Calculated properties

crystal	symmetry	functional	remark	volume [Å³/atom]	lab value
Cu2GeSe3	Cmc21	PBEsol	-	21.3	Cu2GeSe3 (Cc): volume = 21.48 Å³/atom (293 K, diffraction)
MnV2B4	Imm2	r2SCAN	-	8.3	-
CaF2	Fm-3m	PET-MAD-S 1.6 (machine-learned potential)	-	13.5	volume = 13.58 Å³/atom (diffraction)
NaLiO2	P63/mmc	HSE06	-	10.1	-
HgZn3S4	Amm2	r2SCAN	-	21.0	-
RbKTeBr4I2	Cm	PET-OMAD-S+D3(BJ) (machine-learned potential)	-	33.7	-
CuO	P42/mmc	r2SCAN+rVV10	-	10.6	CuO (C2/c): volume = 10.11 Å³/atom (diffraction)
Ti4NbGa3	I4/mmm	r2SCAN	-	16.0	-
Cd6Te5Se	I222	bond-order (force field)	doubtful: it relaxed to a cell whose proportions differ from the given one's by over 8%	28.6	-
Zr3S2TeSe3	P1	r2SCAN+D3(BJ)	-	25.8	-
ScAu5	C2/m	PBEsol	-	17.3	-
Nb3WCo2	P4/mmm	r2SCAN	-	15.5	-
ReSTe	P-1	rVV10	-	22.8	ReSTe (F-43m): volume = 21.19 Å³/atom (diffraction)
LiSrSb	P4/nmm	PBEsol	-	26.9	LiSrSb (Pnma): volume = 27.29 Å³/atom (diffraction)
Li3AcAsP	C2/m	PET-OMat-S (machine-learned potential)	-	19.8	-
Ta2WMo2	Fmm2	EAM (force field)	-	16.5	-
SiGe	P21/m	r2SCAN	-	21.4	-
LaCuNiGe2	I-4m2	PBEsol	-	17.2	-
Ag3In	I4/mmm	r2SCAN	-	18.4	Ag3In (Pm-3m): volume = 17.79 Å³/atom (diffraction)
ScCoC2	P4/nmm	SevenNet-0 (machine-learned potential)	-	10.2	-
UFe2Si2	I4/mmm	PBEsol	-	13.9	-
GeSi2N4	Pm	MACE-MPA-0 (machine-learned potential)	-	11.2	-
In3Ga3Al2P2As6	C2	r2SCAN	-	24.1	-
Zn4SnGe3N8	P1	PBEsol	-	11.8	-